Computed values

ScHfPtZn in P4mm was studied in PBEsol, where its Hill-averaged shear modulus GH equals 52.63 GPa, its VRH-averaged elastic modulus E equals 138.6 GPa, its C11 equals 173.3 GPa, its C12 equals 111.2 GPa, its C13 equals 97.71 GPa and its C33 equals 172.4 GPa.

Within HSE06, lithium zinc phosphate in I-4, #82 is found to have a calculated minimum direct band gap of 7.160 eV.

SrCa2Zn in P4/mmm, #123 was studied in PET-OMat-S (machine-learned potential), where its C44 equals 12.83 GPa, its ν (Hill average) equals 0.228, its longitudinal wave speed cL in a polycrystal equals 3.623 km/s, its vt (polycrystal) equals 2.151 km/s and its Debye characteristic temperature from elastic data equals 214.7 K.

Within LDA, InSiTe3 in P-31m, #162 (-2.4% [1-100] uniaxial strain) is found to have a strain energy per atom of 4.079 meV per atom and a stress along the uniaxial loading direction (positive for tension) of -1.876 GPa.

Sc3LiAl2 in P4/mmm was studied in HSE06, where its formation enthalpy equals -0.31 eV atom⁻¹.

MgAg2SiS4 in I-42m, #121 (pressurized to 1 GPa) was studied in r²SCAN+D3(BJ), where its calculated band gap Eg equals 2.09 eV.

Within PET-OMat-S (machine-learned potential), Lu2PtAg in P4/mmm, #123 is found to have a C44 of 40.63 GPa, a ν (Hill average) of 0.321, a longitudinal wave speed cL in a polycrystal of 3.261 km/s, a vt (polycrystal) of 1.676 km/s and a Debye characteristic temperature from elastic data of 201.4 K.

Within PBEsol, aluminum phosphide in P4_2/mnm, #136 is found to have an average volume per atom of 21.4 Å³/atom.

Within r²SCAN, 15R-ZnS in R3m (+3.6% uniaxial strain along [11-20], other dimensions held) is found to have a minimum optical phonon frequency ω_min at the Γ point (imaginary modes negative) of 49.43 1/cm, an ε∞ (isotropic average) of 5.395 and a directionally averaged long-wavelength refractive index of 2.323. Experimentally, unstrained ZnS (cubic) has a refractive index of 2.368 (wavelength not clearly stated). Experimentally, unstrained ZnS (phase not stated) has an electronic permittivity of 5.07 (300 K).

InGaTlSb3 in Cc, #9 was studied in r²SCAN, where its calculated band gap Eg equals 0.00 eV.

Within PBEsol, InAl5GaP4Sb3 in Cm is found to have an estimated Vickers hardness (empirical correlation) of 5.354 GPa, a longitudinal wave speed cL in a polycrystal of 5.356 km/s, a vt (polycrystal) of 3.000 km/s and a Debye characteristic temperature from elastic data of 343.0 K.

Within PBEsol, Cd3Hg3Se2Te4 in Cm, #8 (+1.2% [010] uniaxial strain) (remark: without LO-TO splitting) is found to have a maximum zone-center phonon frequency (no LO-TO splitting) of 174 1/cm.

RuGa2Al6 in P-62m, #189 was studied in r²SCAN, where its average volume per atom equals 15.8 Å³/atom.

Within r²SCAN+D3(BJ), HfZrSnSe5Te in Cm, #8 is found to have a calculated band gap Eg of 0.18 eV.

Within TASK, Heusler TaCo2Al (-2.25% (001) biaxial strain, out-of-plane dimension fixed) is found to have a net spin moment of 0.50 μ_B/atom. In the lab, unstrained TaCo2Al (L2_1, Fm-3m) shows a saturation moment per atom of 0.375 μB.

Within PBEsol+SOC, CrAu4 in C2/m, #12 ((001) plane strained biaxially by +1.5%) is found to have a density of electronic states g(E) within roughly 0.4 eV on either side of the Fermi level of 0.495 states/eV per atom, a maximum site-projected spin moment of 3.438 Bohr magnetons and a magnitude of the largest atomic orbital magnetic moment of 0.026 Bohr magnetons. In experiments on unstrained CrAu4 (Au4X structure, I4/m), the ordered moment is 3.2 μB (for Cr, literature magnetic measurement).

Within TASK, Sc2BiSbO8 in Immm, #71 is found to have an average electron effective mass of 0.37 m_e.

Zr8Se3S in Imm2, #44 was studied in PBEsol, where its formation enthalpy equals -0.98 eV atom⁻¹.

Within HSE06, TiV2C2 in C2/m, #12 is found to have a density of electronic states g(E) within roughly 0.4 eV on either side of the Fermi level of 0.295 states/eV per atom.

Within evGW@r²SCAN, ZrSnPtSe6 in Cm, #8 is found to have a calculated minimum direct band gap of 1.730 eV.

Within HISS, Rh2AlSi2 in P-3m1, #164 is found to have a calculated band gap Eg of 0.00 eV.

Within r²SCAN+rVV10, MgZrN2 in R-3m, #166 ((0001) plane strained biaxially by -2%) is found to have an average volume per atom of 11.0 Å³/atom.

RbCu3SSe in P3m1 was studied in PET-OMAD-S (machine-learned potential) (remark: without LO-TO splitting), where its maximum zone-center phonon frequency (no LO-TO splitting) equals 410 1/cm.

KLiMg2Bi2 in P4mm, #99 was studied in evGW0@r²SCAN, where its calculated band gap Eg equals 1.12 eV.